- HfRh3 (space group Pm-3m): PBEsol density of states within about 0.2 eV of the Fermi energy 0.893 states/eV per atom, average Fermi velocity 4.281 10⁵ m/s
- Sb2Te3, freestanding sheet: LDA ionization potential (IP) 5.2 eV
- AlN: GW (G0W0 from PBEsol) computed band gap 5.8 eV [experimental value: band gap 6.2 eV (2H, direct)]
- B2 TiPt (space group Pm-3m): PW91 cell volume per atom 16 Å^3/atom [experimental value: volume 16.26 Å³/atom (diffraction)]
- CrNbO4 (space group Cmmm): r2SCAN net spin moment 0.5 μB/atom
- trigonal Ge3Si (space group P3m1): LDA (remark: without LO-TO splitting) highest-frequency Γ mode without LO–TO splitting 408 cm-1
- cementite (Fe3C), +2% axial strain along [001] at fixed cross-section: LDA net spin moment 1.5 μB/atom [experimental value: unstrained Fe3C (cementite, Pnma): saturation moment per atom 1.2 μB (291 K, average per Fe atom at 18 C)]
- bcc Ta: r2SCAN density of states within about 0.2 eV of the Fermi energy 1.260 states/eV per atom, average Fermi velocity 6.192 10⁵ m/s
- monoclinic HfW2Si6 (space group C2/m): PBEsol density of states within about 0.2 eV of the Fermi energy 0.217 states/eV per atom
- SbTaSe4 (space group Cmmm): MACE-MPA-0 (machine-learned potential) lowest optical-branch frequency at the BZ center (negative for an imaginary mode) -74.50 cm-1
- ilmenite-type ZnSnO3 (space group R-3): PBEsol (remark: doubtful) c-axis lattice parameter 14.02 Å [experimental value: a = 5.284, c = 14.091 Å (powder, X-ray diffraction)]
- trigonal Al2AsSb (space group P3m1): PBEsol ΔH_f -0.2 eV per atom
- Mg3Cu2O4Cl2 (space group I4/mmm), at 3 GPa: r2SCAN lattice constant a 3.728 Å, c-axis lattice parameter 19.10 Å, crystal density 4.189 g/cm³, average nearest-neighbor distance 2.126 Å, shortest Mg–X distance (X in the first shell) 2.295 Å, largest Mg–ligand distance in the first coordination shell 2.351 Å
- monoclinic WMoSi4 (space group P2), ε_biax = +0.5% in the (100) plane: PET-OMat-S (machine-learned potential) cell volume per atom 14 Å^3/atom
- hexagonal CdZn2O3 (space group P63mc): LDA (remark: doubtful: the gap is so narrow that the bands may be crossed or inverted) computed minimum direct band gap 0.054 eV
- orthorhombic Nb2O5 (space group Pmmn), biaxially strained by +2.4% in the (001) plane, cell otherwise fixed: SevenNet-l3i5 (machine-learned potential) strain-induced change in total energy 21.16 meV/atom, ⟨σ_∥⟩ (tension positive) 9.204 GPa
- orthorhombic Pt3Cd3In2 (space group Pmm2): PBE density of states within about 0.2 eV of the Fermi energy 0.425 states/eV per atom
- Mg2SnGeO6 (space group R3): LDA computed minimum direct band gap 3.514 eV
- orthorhombic Cr2O3S3 (space group Cmmm): PBEsol crystal density 3.206 g/cm³, average nearest-neighbor distance 1.947 Å, lattice constant a 8.393 Å, cell length b 8.814 Å, c-axis lattice parameter 3.475 Å, average distance from the Cr site to its 3 nearest neighbors 1.731 Å
- ZnHgBr4, freestanding sheet, under an in-plane biaxial strain of +1.2%: PBEsol CBM effective mass 0.44 mₑ
- monoclinic Zr3CN2 (space group C2/m): r2SCAN average distance from the Zr site to its 6 nearest neighbors 2.314 Å
- cubic RbKRhF6 (space group F-43m), uniaxially strained by -0.75% along [001]: PBE density of states within about 0.2 eV of the Fermi energy 0.801 states/eV per atom, spin polarization near the Fermi level -99.59 %, maximum local spin moment 0.678 μB
- MnP-type NiSi (space group Pnma), +1% uniaxial strain along [010]: LDA (VWN) density of states within about 0.2 eV of the Fermi energy 0.251 states/eV per atom
- monoclinic Ge2STe (space group Cm), ε_biax = +2% in the (001) plane: PBEsol (remark: doubtful: the gap is so narrow that the bands may be inverted) harmonic mean of the directional hole effective masses 0.193 mₑ
- Ca3NAs (space group Pnma), +0.5% biaxial strain in the (010) plane: PBE0@PBE computed minimum direct band gap 2.580 eV
- tetragonal RuCoPtAl3 (space group P4mm): r2SCAN computed band gap 0.0 eV
- CaHfSb2S2 (space group P4mm): PET-MAD-S 1.6 (machine-learned potential) lowest optical-branch frequency at the BZ center (negative for an imaginary mode) -73.34 cm-1
- trigonal Ge3N4 (space group P31c), ε_biax = +1% in the (0001) plane: r2SCAN strain-induced change in total energy 2.529 meV/atom, ⟨σ_∥⟩ (tension positive) 3.652 GPa
- Pt: r2SCAN stiffness matrix element C44 55.74 GPa, Poisson's ratio from the Hill-averaged bulk and shear moduli 0.414, speed of sound (longitudinal, polycrystalline) 3.963 km/s, speed of sound (shear waves, polycrystal) 1.518 km/s, Debye temperature from elastic constants 206.0 K [experimental value: C44 76 GPa (fcc), Poisson's ratio 0.387 (polycrystal, 291 K, pure, cast), longitudinal speed of sound 3.96 km/s (298 K), transverse speed of sound 1730 m/s, or 1.73 km/s (293 K), Debye temperature 230 K (approximate value)]
- monoclinic TaNbSb2O10 (space group Pm), ε_biax = +1.2% in the (001) plane: TPSS computed minimum direct band gap 1.537 eV
- monoclinic NbBiO5 (space group Cc): PBE ΔH_f -1.7 eV per atom
- trigonal MgZnO2 (space group P3m1), +4.5% shear deformation between [1-100] and [11-20]: PBE average nearest-neighbor distance 1.994 Å, shortest Zn–X distance (X in the first shell) 2.005 Å, largest Zn–ligand distance in the first coordination shell 2.008 Å